Formula; Symmetry; Case; Method; Computed Eg^dir [eV]; experimental value
CuPt-type InGaAs2; -; -; PBE0; 1.040; Ga0.5In0.5As (alloy, F-43m): band gap 0.72 eV (polycrystal, 300 K, direct, n = 5e16 to 2.5e18 cm-3, photoconductivity)
W3MoO12; P4mm; at 4 GPa; PBEsol; 0.358; -
8H-SiC; -; -0.75% (0001) biaxial strain; PBE; 2.846; unstrained SiC (3C, F-43m): smallest direct gap 5.8 eV (X5v-X1c critical point transition, assigned with band calculation, reflectivity)
GeSi3O8; Pmmm; at 5 GPa; LDA; 4.100; -
rhombohedral AgLiCl2; R-3m; +1% strain along the [0001] axis, no transverse cell relaxation; HSE06@PBE; 4.544; -
wurtzite InN; -; -; HSEsol; 0.524; band gap 0.7 eV (300 K, direct)
Li2ZnCdP2; P-4m2; -1% uniaxial strain along [100]; PBE; 0.945; -
orthorhombic SiO2; Ibam; pressurized to 8 GPa; GW (G₀W₀@PBE); 7.973; SiO2 (P42/mnm) at ambient pressure: optical gap 8.75 eV (single crystal, 290 K, optical absorption threshold)
monoclinic CuSbCl4; P2/m; lattice parameters set to CuSbBr4 values; PBEsol+D3; 0.651; -
Cs2SnCdI6; P4/m; +1.5% biaxial strain in the (100) plane, other dimensions held; PBEsol; 1.434; -
monoclinic RbHSO4; P21/c; -; HSE06@PBE; 7.540; -
monoclinic ScAlN2; C2/m; -; GW (G₀W₀@PBE); 2.992; -
tetragonal ScZnAlC2; P-4m2; pressurized to 8 GPa; HSE06; 1.377; -
LiSbBr4; -; nanosheet; LDA; 2.147; -
monoclinic HfTiO4; Pc; -; HSEsol; 4.967; -
trigonal Ga2InP3; P3m1; -2.25% (0001) biaxial strain; r2SCAN; 1.481; -
trigonal SnSi3O8; P3; -; r2SCAN; 4.098; -
orthorhombic WMo3S8; Imm2; +1% (010) biaxial strain; LDA; 1.381; -
LiCuIn2Se4; I-4; -3.6% biaxial strain in the (001) plane; PBE+D3; 0.337; unstrained LiCuIn2Se4 (alloy, I-42d): band gap 1.5 eV
hexagonal PtO2; P63mc; uniaxial [1-100] strain of -3%; HSE06@PBE; 3.416; -
As2STe2; R3m; -; HSE06@PBE; 0.465; -
LiInCl4; -; nanosheet; HSE06; 4.926; -
SnGeSSe; Pmc21; +1.5% uniaxial strain along [001]; GLLB-SC; 1.838; -
wurtzite CdTe; P63mc; -; PW91; 0.743; CdTe (P63mc): band gap 1.47 eV (film, UV-Vis absorption)
cubic KLaSn2O6; Fm-3m; -; r2SCAN; 2.295; -
tetragonal Ba3ZrSn2O9; P4/mmm; -; r2SCAN; 2.562; -
trigonal CdZnO2; P3m1; -; PBE0; 1.993; -
monoclinic Mg2ZnO3; C2/m; -3% (010) biaxial strain; WC; 3.417; -
orthorhombic PbSe; Cmcm; uniaxial [100] strain of -1.2%; LDA; 0.609; unstrained PbSe (rocksalt, Fm-3m): smallest direct gap 0.29 eV (300 K)
CdZnGe2O6; R3; -; PBEsol; 2.041; -
cubic KGeI3; -; -; PBE0; 1.304; -
Ga3Al2As2Sb3; Imm2; +5.4% shear strain between [001] and [010]; HSE06@PBE; 0.763; -